Calculated properties

Within r2SCAN, monoclinic BaPO$_{3}$ [C2/m, #12] is found to have a lowest q = 0 optical phonon frequency ν$_{opt}$ (minus sign if imaginary) of -342.0 cm-1.
Within PBEsol, Th3P4-type titanium(IV) nitride [I$\bar{4}$3d, #220] (remark: doubtful: the gap is so narrow that the bands may be crossed or inverted) is found to have a calculated E$_{g}$ (direct) of 0.115 eV.
Within PET-MAD-S 1.6 (machine-learned potential), rhombohedral Ti$_{4}$Pt [R$\bar{3}$m, #166] is found to have a lowest q = 0 optical phonon frequency ν$_{opt}$ (minus sign if imaginary) of 116.2 cm-1.
triclinic Cs$_{2}$PuBr$_{3}$Cl$_{3}$ [P1, #1] was studied in PBEsol, where its compression modulus equals 12 GPa.
Within PBEsol, tetragonal Sr$_{2}$Ca$_{2}$As$_{2}$S [I4/mmm, #139] is found to have a compression modulus of 44 GPa.
Within RPA@r²SCAN, tetragonal TiNbWAl [I4/mmm, #139] is found to have a ΔH$_{f}$ of -0.21 eV per atom.
Within PBEsol, rhombohedral Cs$_{4}$ZnP$_{2}$ [R$\bar{3}$m, #166] (+1.6% (0001) biaxial strain, out-of-plane dimension fixed) (remark: without LO-TO splitting) is found to have a highest-frequency Γ mode without LO–TO splitting of 406 cm-1.
Within MACE-MPA-0+D3(BJ) (machine-learned potential), tetragonal zirconium nitride iodide (ZrNI) [P4/nmm, #129] (remark: without LO-TO splitting) is found to have a highest-frequency Γ mode without LO–TO splitting of 660 cm-1.
Within r2SCAN, Cd3Se2Te [P3m1] (+3% biaxial strain in the (0001) plane) is found to have a mean atomic volume of 32.0 Å³/atom.
Within PBEsol, Heusler NbCo$_{2}$Al [Fm$\bar{3}$m, #225] (+1.6% (001) biaxial strain, out-of-plane dimension fixed) is found to have a net magnetization of 0.50 μB/atom. As measured, unstrained NbCo2Al (Fm-3m) has a saturation moment per atom of 0.3375 μB.
Within PBEsol, hexagonal Cu$_{3}$Sn [P6$_{3}$/mmc, #194] is found to have a phonon-limited in-plane resistivity ρ$_{ab}$ at 300 K of 7.519 uOhm cm, a c-axis electron-phonon resistivity at 300 K of 6.314 uOhm cm, a dimensionless electron–phonon coupling λ$_{el}$-ph of 0.297 and an electronic mean free path ℓ at 300 K of 14.49 nm. When Cu3Sn (Cmcm) is measured, the resistivity is 8.93 μΩ cm (polycrystal, 295 K, van der Pauw). When Cu3Sn (phase not stated) is measured, the resistivity is 8.93 μΩ cm (298 K).
Within r2SCAN, K2SeSO8 [P1] is found to have a highest Γ-point phonon frequency of the simulation cell of 1282 cm-1 and a formation energy referenced to the P$\bar{1}$ phases of KSO$_{4}$ and KSeO$_{4}$ of 2.583 meV/atom.
Within PBEsol, half-Heusler YNiSb (-1.2% (001) biaxial strain) is found to have a mean atomic volume of 20.2 Å³/atom. When unstrained YNiSb (F-43m) is measured, the volume is 20.96 Å³/atom (diffraction).
monoclinic Cu$_{2}$HgSnSe$_{3}$Te [Cm, #8] (-1.5% (010) biaxial strain) was studied in PET-OMAD-S (machine-learned potential), where its lowest q = 0 optical phonon frequency ν$_{opt}$ (minus sign if imaginary) equals 29.80 cm-1.
Within PBEsol+SOC, cubic Pd$_{3}$In [Pm$\bar{3}$m, #221] is found to have a mean atomic volume of 15.6 Å³/atom.
BaAg2S2 [I4/mmm] was studied in HSE06, where its calculated E$_{g}$ (direct) equals 2.039 eV.
orthorhombic MgZnO$_{2}$ [Pmmn, #59] (-0.75% (100) biaxial strain) was studied in HSE06+BSE, where its refractive index at 589 nm including excitonic effects equals 1.963.
orthorhombic MgCdSSe [Pmm2, #25] was studied in PET-OMAD-S (machine-learned potential) (remark: without LO-TO splitting), where its highest-frequency Γ mode without LO–TO splitting equals 331 cm-1.
tetragonal TiMoCu [P4/nmm, #129] (+1.5% (100) biaxial strain, out-of-plane dimension fixed) was studied in PBEsol, where its electron-phonon resistivity at 300 K equals 13.7 uOhm cm.
Within SCC-DFTB (tight binding), bct Si [I4/mmm] (+1.5% uniaxial strain along [001]) is found to have a mean atomic volume of 21.7 Å³/atom. Experiment gives unstrained Si (Fd-3m) a volume of 20.02 Å³/atom (298 K, diffraction).
triclinic AgInSnTe$_{3}$Se [P1, #1] was studied in rev-vdW-DF2, where its mean atomic volume equals 33.8 Å³/atom.
Within r2SCAN, monoclinic ZnInGe$_{3}$ [Cm, #8] (remark: doubtful) is found to have a density of states within about 0.2 eV of the Fermi energy of 0.254 states/eV per atom.
monoclinic PtTe$_{5}$ [P2/m, #10] was studied in HSE06 (remark: without LO-TO splitting), where its highest-frequency Γ mode without LO–TO splitting equals 174 cm-1.
Within r2SCAN, monoclinic GaAlB$_{2}$As$_{4}$ [Cm, #8] (remark: without LO-TO splitting) is found to have a highest-frequency Γ mode without LO–TO splitting of 621 cm-1.
wurtzite indium(III) antimonide [P6$_{3}$mc, #186] ([0001]–[1$\bar{1}$00] shear strain: +4.5%) was studied in PBEsol+D3(BJ) (remark: doubtful: differences from other cells or methods may come from unequal k-meshes, smearings or other settings; without LO-TO splitting), where its highest-frequency Γ mode without LO–TO splitting equals 183 cm-1. In experiments on unstrained InSb (zinc blende, F-43m), the highest zone-centre phonon is 180 cm⁻¹ (Raman spectroscopy).
Within rVV10, triclinic Sn$_{3}$STe$_{4}$Se [P1, #1] is found to have a density ρ of 5.968 g/cc, a mean nearest-neighbor separation of 2.869 Å, a unit-cell parameter a of 7.156 Å, a unit-cell parameter b of 7.160 Å, a c-axis lattice parameter of 7.184 Å and an average distance between Se and its 3 nearest neighbours of 2.848 Å.
Within r2SCAN, trigonal BaSr$_{2}$ZnSi$_{2}$O$_{8}$ [P$\bar{3}$m1, #164] (-2.25% (11$\bar{2}$0) biaxial strain) is found to have a mean atomic volume of 12.8 Å³/atom.
Within r2SCAN, hexagonal YAg$_{2}$Al [P6$_{3}$/mmc, #194] is found to have a phonon-limited in-plane resistivity ρ$_{ab}$ at 300 K of 20.60 uOhm cm, a c-axis electron-phonon resistivity at 300 K of 45.95 uOhm cm, a dimensionless electron–phonon coupling λ$_{el}$-ph of 0.509 and an electronic mean free path ℓ at 300 K of 5.806 nm.
tetragonal CsLiMnTe$_{2}$ [I$\bar{4}$m2, #119] (+1.6% (001) biaxial strain) was studied in PBEsol (remark: not the ground state), where its net magnetization equals 1.00 μB/atom.
rhombohedral Ca$_{3}$Sb$_{2}$S$_{4}$Te$_{2}$ [R$\bar{3}$m, #166] was studied in r²SCAN+rVV10, where its ΔH$_{f}$ equals -1.45 eV per atom.
triclinic SrCaF$_{2}$Br$_{2}$ [P$\bar{1}$, #2] was studied in SevenNet-0 (machine-learned potential), where its lowest q = 0 optical phonon frequency ν$_{opt}$ (minus sign if imaginary) equals 46.82 cm-1.
Within r2SCAN, AlInSiS [Cc] is found to have a mean atomic volume of 24.3 Å³/atom.